Simulation summary

HSE06@PBE gives a sheet of GeSb2S2Te2 (+1.6% biaxial strain in its plane) a calculated smallest direct gap of 1.409 eV.

r2SCAN gives TaMoN₂ in #166 a density of states within about 0.2 eV of the Fermi level of 0.653 states/eV per atom and a mean Fermi velocity of 5.584 10⁵ m/s.

HSE06 predicts that ordered ScIn₀.₅Ga₀.₅Se₃ in #146 ((0001)-plane biaxial strain: +3%, cell clamped out of plane) has a calculated smallest direct gap of 1.399 eV.

PBE predicts that a two-dimensional structure of BAs has a calculated band gap of 0.75 eV.

PBEsol predicts that rock-salt VN in Fm-3m (on the lattice of TiN) (remark: doubtful: the cell's symmetry or starting geometry may have kept it from a lower structure) has a density of states within about 0.2 eV of the Fermi level of 0.939 states/eV per atom, a mean Fermi velocity of 4.062 10⁵ m/s, a shear modulus (Hill average) of 133.1 GPa, a Young's modulus (Hill average) of 333.2 GPa, an elastic constant C11 of 420.4 GPa and an elastic constant C12 of 125.6 GPa. In experiments on VN (Fm-3m), the C11 is 533 GPa (film, line-focus acoustic microscopy) and the C12 is 135 GPa (film, line-focus acoustic microscopy). In experiments on unstrained VN (Fm-3m), the shear modulus is 159 GPa (isotropic average). In experiments on unstrained VN (NaCl type, Fm-3m), the Young's modulus is 357 GPa.

SevenNet-l3i5 (machine-learned potential) predicts that Mg3Zn4O7 in R3m (+2% biaxial strain in the (11-20) plane, other dimensions held) has an energy relative to the unstrained cell of 8.555 meV/atom and a mean in-plane stress, positive in tension of 5.351 GPa.

revTPSS predicts that HfW₃C₂N₂ in #25 has a density of states within about 0.2 eV of the Fermi level of 0.443 states/eV per atom.

r2SCAN gives ZrMo2HfSi4 in Pmm2 (at 4 GPa) a volume of 15.9 Å³/atom.

PET-OMat-S (machine-learned potential) predicts that Zn₃STe₂ in #8 (biaxial ε∥ = +3%, (010) plane) has an energy relative to the unstrained cell of 13.61 meV/atom and a mean in-plane stress, positive in tension of 2.697 GPa.

PBE predicts that Fe₂RhNi in #123 (-0.75% [001] uniaxial strain) has a lattice constant a of 3.029 Å, a lattice constant c of 10.92 Å, a density of 9.060 g/cm³, a mean distance to the nearest neighbour of 2.522 Å, a shortest distance from Fe to its first shell of neighbours of 2.471 Å and a longest distance from Fe to its first shell of neighbours of 2.607 Å.

PBE gives MgNi₃O₄ in #166 a largest spin moment on one atom of 1.355 μB.

PBEsol predicts that K2Sb2TiS6 in P-3 (remark: doubtful) has a hole mass (harmonic mean over directions) of 0.351 m_e.

revPBE predicts that ordered W₀.₅Mo₀.₅O₃ in #6 (remark: doubtful) has an electron effective mass of 0.84 m_e.

PBEsol predicts that rutile TiO₂ in #136 (remark: doubtful) has a lowest optical phonon at the zone centre (negative if imaginary) of 82.83 cm⁻¹.

PBEsol gives 2H-ZnS (remark: without LO-TO splitting) a highest zone-center phonon of 339 cm-1. When ZnS (F-43m) is measured, the highest zone-centre phonon is 278 cm⁻¹ (at 16 K, by Raman scattering).

PBE gives M'-YTaO₄ (2.5 GPa) a lattice constant a of 5.129 Å, a lattice constant b of 5.474 Å, a lattice constant c of 5.318 Å, a density of 7.475 g/cm³, a mean distance to the nearest neighbour of 1.986 Å and a shortest distance from Y to its first shell of neighbours of 2.286 Å. In experiments on YTaO4 (M' monoclinic, P2/c), the density is 7.55 g/cm³ (lightly doped phosphor). In experiments on YTaO4 (P2/c), a = 5.109, c = 5.296 Å (powder, synchrotron X-ray diffraction, on the paper's own axes).

PET-MAD-S 1.6 (machine-learned potential) predicts that SnSi4C5 in I-4m2 has a bulk modulus of 194 GPa.

PBE gives VWN₂ in #194 a density of 11.58 g/cm³, a mean distance to the nearest neighbour of 2.103 Å, a lattice constant a of 2.797 Å, a lattice constant c of 11.12 Å and a mean distance from the W site to its 6 nearest neighbours of 2.190 Å.

MACE-MPA-0 (machine-learned potential) gives Ti₄VCN₄ in #160 an elastic constant C44 of 180.8 GPa, a Poisson's ratio (Hill average) of 0.239, a longitudinal speed of sound in a polycrystal of 9.191 km/s, a transverse speed of sound in a polycrystal of 5.384 km/s and an elastic Debye temperature of 839.8 K.

EAM (force field) predicts that Fe8PtNi3 in P-3m1 has a volume of 11.7 Å³/atom.

HSE06 gives GeCO₄ in #5 (7.5 GPa) a calculated smallest direct gap of 5.288 eV.

PET-MAD-S 1.6 (machine-learned potential) gives ordered Sn₀.₁₂₅Si₀.₈₇₅C in #6 an elastic Debye temperature of 948.0 K.

PBEsol gives ordered Sr₀.₅Ca₀.₅HfO₃ in #123 (3 GPa) a calculated band gap of 3.69 eV.

MACE-MPA-0 (machine-learned potential) predicts that B3P2Sb in Imm2 has a shear modulus (Hill average) of 62.65 GPa, a Young's modulus (Hill average) of 163.5 GPa, a Poisson's ratio (Hill average) of 0.305, a Vickers hardness (empirical estimate) of 9.460 GPa, a longitudinal speed of sound in a polycrystal of 7.168 km/s and a transverse speed of sound in a polycrystal of 3.798 km/s.

PBEsol predicts that Li₄PbO₄ in #63 has a volume of 10.9 Å³/atom. Experimentally, it has a volume of 10.99 Å³/atom (diffraction).

rSCAN gives Li₅NCl₂ in #166 (12 GPa) a calculated smallest direct gap of 3.170 eV.

MACE-MPA-0 (machine-learned potential) predicts that ordered Ba₀.₅Sr₀.₅TiO₃ in #107 has a volume of 12.9 Å³/atom.

LDA gives a two-dimensional structure of ordered Mg₀.₅Cd₀.₅I₁.₂₅Cl₀.₇₅ (+1% in-plane biaxial strain) an electron affinity of 4.05 eV.

LDA predicts that BiAlO3 in R3m (-2.4% biaxial strain in the (0001) plane) has an energy relative to the unstrained cell of 17.98 meV/atom and a mean in-plane stress, positive in tension of -11.85 GPa.

PBEsol gives ordered GaAl₀.₅In₀.₅O₃ in #146 (2 GPa) a change in volume of -0.966 %.

PBE+U predicts that AgFe11O17 in Cm has a largest spin moment on one atom of 4.270 μB.

PBE predicts that ordered KCl₀.₂₅Br₀.₇₅ in #65 (remark: doubtful) has a hole mass (harmonic mean over directions) of 1.221 m_e.